crystal, symmetry, measured, theory, average volume per atom [Å³ per atom]
Ba5Sr2Au2, P-3m1, -, DFT (PBEsol), 48.7
Ti2Co2Cu, P4/mbm, -, r2SCAN meta-GGA, 13.0
tetragonal K2MgH4, "I4/mmm, No. 139", volume = 15.82 Å³/atom (diffraction), optB88-vdW, 15.5
monoclinic Sc4Pt2CuZn, "C2/m, No. 12", -, PET-OMAD-S (machine-learned potential), 17.1